DFT results

## Ag5Ca [F-43m]
PBEsol+D3 results
volume: 18.8 Å³ per atom

## MAX-phase CGaV2
DFT-r2SCAN results
D_calc: 6.471 g/cc
average distance from each atom to its closest neighbor: 2.180 Å
lattice parameter along the a axis: 2.917 Å
c lattice constant: 12.79 Å
⟨d⟩ from the Ga site to its 6 NNs: 2.692 Å
expt.: density 6.39 g/cm³ (theoretical density from lattice parameters), a = 2.937, c = 12.875 Å (295 K, powder XRD)